Computed values

cubic calcium fluoride, +2.4% equibiaxial strain in (001) by PET-OMat-S+D3(BJ) (machine-learned potential) => atomic volume 14.2 Å³ per atom; vs observed: unstrained CaF2 (Fm-3m): volume 13.50 Å³/atom (100 K, diffraction)
TiO2 (titanium dioxide) in P42/nmc by optB88-vdW => atomic volume 10.0 Å³ per atom; vs observed: TiO2 (P42/mnm): volume 10.41 Å³/atom (diffraction)